Computed values

SnP₂S₆ (R3), 2D form, 2L
functional: HSE06@PBE
conduction band minimum below the vacuum level: 4.7 eV

rhombohedral bismuth triiodide
functional: PBE+D3(BJ)
volume per atom: 42 Å^3/atom
experiment: volume = 42.23 Å³/atom (diffraction)

MoGeSi (110) (I4mm), film 9.3 angstroms in thickness
functional: PBEsol
WF: 4.3 eV

In₂Al₈P₅Sb₂As₃ (Cm)
functional: PBE
formation energy: -0.4 eV per atom

Ga₄P₂AsSb (112̄0) (R3m), film 6.0 angstroms in thickness
functional: PBEsol
ionization potential: 5.1 eV

BSbO₄ (100) (I4̄), film 7.2 angstroms in thickness
functional: rSCAN
remark: doubtful: it includes the strain energy of another functional's geometry
γ_surf: 1.3 J/m²

Sc4InN5 (I4/m), (100) surface, 3.6 Å film
functional: PBE
mean nearest-neighbour (NN) spacing: 2.118 angstrom
distance between the top and bottom atomic planes of the slab: 3.078 angstrom
shortest interatomic contact: 2.087 angstrom

zinc-blende tantalum carbide (110), film 5.0 angstroms in thickness
functional: PBEsol
WF: 4.1 eV
experiment: TaC (Fm-3m): work function = 3.8 eV

RbW₂O₆ (Fd3̄m)
functional: PBE
electronic density of states near the Fermi level (within about 0.4 eV): 0.502 states/eV per atom

InGaNAs (P3m1)
functional: PBEsol
volume per atom: 19 Å^3/atom

thallium bismuth selenide (112̄0) (R3̄m), film 4.3 angstroms in thickness
functional: HSE03
calculated energy band gap: 2.1 eV

W₂MoGeSi₅ (010) (Cm), film 9.2 angstroms in thickness
functional: PBE
mean nearest-neighbour (NN) spacing: 2.541 angstrom
distance between the top and bottom atomic planes of the slab: 7.424 angstrom
shortest interatomic contact: 2.510 angstrom

Ga₂Al₃P₂As₃ (010) (Cm), film 5.9 angstroms in thickness
functional: PBEsol
conduction band minimum below the vacuum level: 5.1 eV

antifluorite diberyllium boride (Fm3̄m), neutral N interstitial, Be-rich case, periodic cell with 48 atoms
functional: PBE
remark: doubtful
formation energy: -1.9 eV

B20 manganese monosilicide (001) (P2₁3), film 9.0 angstroms in thickness
functional: PBE
WF: 4.3 eV

Li4La4Si5Ge (Cm)
functional: PBEsol
volume per atom: 20 Å^3/atom